1. tetragonal CaLa2Cu3 (P4/mmm), Hf_La, 1/8 substitution: r2SCAN a 3.569 Å, lattice constant c 10.77 Å, average distance from the dopant site to its 8 nearest neighbors 2.714 Å, change in average atomic volume -3.096 %
2. tetragonal Pt5Ni4 (I4/mmm), (110) face, film thickness 11.3 Å: PBEsol+DMFT largest local d moment surviving at long times in the paramagnet 0.543 μB, maximum equal-time d-shell moment 1.072 μB, quasiparticle mass renormalization 1.786
3. tetragonal Fe4CoPd2Ni (P4/mmm): PBEsol+DMFT largest local d moment surviving at long times in the paramagnet 2.358 μB, maximum equal-time d-shell moment 2.662 μB
4. tetragonal lead(II) titanate (P4mm), Si_O (1-fold site), 1/18 substitution: HSE06 calculated largest energy gap near the Fermi level 0.912 eV, calculated E_LUMO − E_HOMO 0.912 eV, M_tot per cell 2 μB, largest local magnetic moment (spin contribution) 0.556 μB
5. magnesiocoulsonite (MgV2O4): PBEsol (remark: not the ground state) N(E) within ~0.4 eV of E_F 0.649 states/eV per atom, spin polarisation of the electronic states near the Fermi level 72.25 %, largest local magnetic moment (spin contribution) 1.495 μB; vs expt.: ordered moment 0.47 μB (for V, the component along c, at a low temperature, by neutron diffraction, on a single crystal)
6. tetragonal RuNi4Al5 (P4/mmm), (110) face, film thickness 8.3 Å: GAM N(E) within ~0.2 eV of E_F 0.592 states/eV per atom
7. AgBSe2, film, in (110) orientation,, roughly 8 angstroms thick, using the ordered phase's crystallographic axes, outermost selenium atoms replaced by sulfur: r2SCAN electron affinity 3.6 eV
8. trigonal BaInVF6 (P3m1), Vac_F^{0} (site 1 of 2), calculated in a cell of 27 atoms: HSE06 calculated E_LUMO − E_HOMO 0.722 eV, M_tot per cell 7 μB, largest local magnetic moment (spin contribution) 2.269 μB
9. tetragonal HfMoN (P4/nmm), (101) face, film thickness 8.8 Å: r2SCAN+rVV10+SOC work function φ 4.4 eV
10. orthorhombic B5N4P (Imm2): r2SCAN E_form -0.8 eV atom⁻¹
11. cubic Fr2KAgF6 (Fm-3m): r2SCAN (remark: doubtful: the average over energy may be far from the value at the Fermi level itself, and can even change the other way) N(E) within ~0.4 eV of E_F 0.555 states/eV per atom
12. TaNbN2 (P3m1), Sn substituting for Nb (site 1 of 4), 25% Sn: HSE06 N(E) within ~0.4 eV of E_F 0.283 states/eV per atom
13. trigonal Sr3NbAl2O9 (P-3m1): PBEsol E_form -3.0 eV atom⁻¹
14. fluorite-type platinum dialuminide, (311) face, film thickness 7.1 Å: r2SCAN N(E) within ~0.2 eV of E_F 0.494 states/eV per atom
15. trigonal Sr3Ga3Ge2TaO14 (P321), In_Ge, 1/4 substitution: TM M_tot per cell 1 μB, largest local magnetic moment (spin contribution) 0.266 μB
16. orthorhombic Cr3Co (Cmcm), (001) face, film thickness 8.0 Å: MEAM (force field) surface formation energy 1.9 J/m²
17. AlNbO4 (P2/c), (001) surface, 7.3 Å film: HSE03 calculated electronic band gap 4.0 eV
18. Ti2W2C3 (R3m), neutral C vacancy (next to 6 W), 28-atom cell, from the pure elements: PET-OMat-S (machine-learned potential) formation enthalpy -0.4 eV
19. Sr2Mg6Sn3 (P-62m): HSE06 N(E) within ~0.4 eV of E_F 0.260 states/eV per atom
20. MgMnRhPt, film, in (110) orientation,, thickness ≈ 9 Å, Zn substituted for the outermost Mg: PBEsol N(E) within ~0.2 eV of E_F 0.707 states/eV per atom, spin polarisation of the electronic states near the Fermi level 31.00 %, largest local magnetic moment (spin contribution) 3.944 μB
21. cubic potassium hexahydridosilicate (K2SiH6) (Fm-3m), F_i^{0}, calculated in a cell of 36 atoms: BLYP M_tot per cell 0.926 μB, largest local magnetic moment (spin contribution) 0.197 μB
22. trigonal HfCo6Ge4Si2 (P312), Ga_Ge (site 1 of 3), 1/12 substitution: PBEsol (remark: doubtful: the cells may differ in a second way, such as a distortion that only some of them made, so their differences needn't come from the stated change) N(E) within ~0.4 eV of E_F 0.669 states/eV per atom
23. Li2TiTeO6 (R3), Ta substituting for Ti, 1 in 4: r2SCAN substitution energy 0.8 eV
24. trigonal Nb10Ge7 (P-31m): SOGGA N(E) within ~0.4 eV of E_F 0.535 states/eV per atom